Task: estimate the DFT-PBE result for Ba2NdIn (space group Fm-3m, no. 225).
Answer: electronic DOS in a window of about ±0.2 eV centered on the Fermi energy 5.096 states/eV per atom, mean Fermi velocity ⟨vF⟩ 0.686 10⁵ m/s, electron spin polarization in an energy window around EF 82.66 % and largest atomic spin magnetic moment 3.479 μ_B

Task: estimate the DFT (LDA) result for HfNbB2 (space group Pmn21).
Answer: electronic DOS in a window of about ±0.2 eV centered on the Fermi energy 0.347 states/eV per atom

Task: estimate the DFT-PBEsol result for HfNiSi2 (space group Pmma, no. 51) (fixed HfPtSi2 cell).
Answer: calculated energy gap 0.00 eV

Task: estimate the DFT-PBE result for LuCuNiGe2 (space group P4/nmm, no. 129).
Answer: volume 16.3 Å3/atom

Q: What does SevenNet-0 (machine-learned potential) give for W2Re2S7Se (space group Pm, no. 6) (remark: doubtful: it includes the strain energy of another functional's geometry)?
A: The heat of formation is -0.60 eV/atom.

Q: What does GFN1-xTB (tight binding) give for AlB7As8 (space group Pmm2, no. 25) (remark: doubtful: it relaxed to a cell whose proportions differ from the given one's by over 8%)?
A: The volume is 17.3 Å3/atom.

Task: estimate the SevenNet-0 (machine-learned potential) result for M'-type lutetium orthotantalate (remark: doubtful: it relaxed to a cell whose proportions differ from the given one's by over 8%).
Answer: volume 12.6 Å3/atom
In experiments on it, the volume is 11.92 Å³/atom (diffraction).

Task: estimate the GFN1-xTB (tight binding) result for TiVC2 (space group R-3m, no. 166) ((11-20) biaxial strain, ε∥ = -3%, ε⊥ = 0).
Answer: strain energy per atom 29.81 meV/atom and mean in-plane stress σ∥ (positive = tensile) -19.05 GPa

Q: What does PET-MAD-S 1.6 (machine-learned potential) give for TiRu2Ag (space group P4/mmm)?
A: The volume is 15.0 Å3/atom.

Q: What does PET-OMat-S (machine-learned potential) give for fluorite zirconium oxide?
A: The Hill shear modulus is 104.5 GPa, the Hill Young's modulus EH is 273.1 GPa, the elastic stiffness constant C11 is 519.0 GPa, the elastic stiffness constant C12 is 93.87 GPa and the elastic stiffness constant C44 is 62.12 GPa.
As measured, it has a Young's modulus of 210 GPa (cubic), a C11 of 410 GPa (cubic, single crystal, Y2O3-stabilised, 4-20 wt% Y2O3), a C12 of 110 GPa (cubic, single crystal) and a C44 of 60 GPa (cubic, single crystal). As measured, ZrO2 (monoclinic, P21/c) has a shear modulus of 96.5 GPa.

Q: What does PET-OMAD-S (machine-learned potential) give for RbLaTa2O7 (rubidium lanthanum tantalate) (space group P4/mmm, no. 123) (biaxially strained by +3% in the (110) plane)?
A: The volume is 16.1 Å3/atom.

Q: What does DFT-PBE give for a two-dimensional crystal of ordered WSe1.5Te0.5 (uniaxial strain of +0.75% in the sheet plane, transverse to the shortest primitive vector)?
A: The strain energy per atom is 0.571 meV/atom and the uniaxial stress (tension positive) is 0.778 N/m.

Task: estimate the rev-vdW-DF2 result for ordered W0.5Mo0.5Te2 (space group P-6m2, no. 187) (biaxially strained by -1.5% in the (0001) plane).
Answer: out-of-plane strain normal to (0001) 0.765 %

Q: What does SCAN give for a two-dimensional crystal of ordered Zn0.5Hg0.5Br2 (+2.4% in-plane biaxial strain)?
A: The electron band mass is 0.47 m₀.

Task: estimate the DFT-PBEsol result for CoNiCuAl3 (space group Amm2, no. 38) (shear strain of +3% between the [100] and [001] directions).
Answer: electronic DOS in a window of about ±0.2 eV centered on the Fermi energy 0.439 states/eV per atom, strain energy per atom 4.097 meV/atom and shearing stress (τ) 3.710 GPa

Q: What does DFT-PBEsol give for Cu2InAlO4 (space group P-3m1, no. 164)?
A: The volume is 11.7 Å3/atom.

Q: What does WC give for Pt4AuCuSn2 (space group Amm2, no. 38)?
A: The calculated energy gap is 0.00 eV.

Task: estimate the DFT-PBE result for DyCuMnSn2 (space group P4/nmm).
Answer: volume 21.2 Å3/atom

Task: estimate the DFT-PBE result for Sr2PbSnO6 (space group C2/m, no. 12).
Answer: volume 14.6 Å3/atom

Task: estimate the PET-OMat-S (machine-learned potential) result for PdNi3Ge2Si2 (space group Pm, no. 6).
Answer: bulk modulus K 142 GPa

Q: What does DFT-HSE06 give for Na3OCl (space group Pm-3m) (-2% biaxial strain in the (001) plane)?
A: The calculated Eg^dir is 3.883 eV.

Q: What does HSE06@PBE give for TlInSeTe (space group Ima2, no. 46) ((010) biaxial strain, ε∥ = +2%, ε⊥ = 0)?
A: The calculated Eg^dir is 0.909 eV.

Q: What does MACE-MPA-0 (machine-learned potential) give for MnFe2Ni9 (space group Cmmm, no. 65) (biaxially strained by -0.8% in the (001) plane)?
A: The strain energy per atom is 1.338 meV/atom and the mean in-plane stress σ∥ (positive = tensile) is -2.434 GPa.

Task: estimate the DFT (LDA) result for WMo3Si8 (space group C2/m) (+1.6% biaxial strain in the (001) plane).
Answer: electronic DOS in a window of about ±0.4 eV centered on the Fermi energy 0.140 states/eV per atom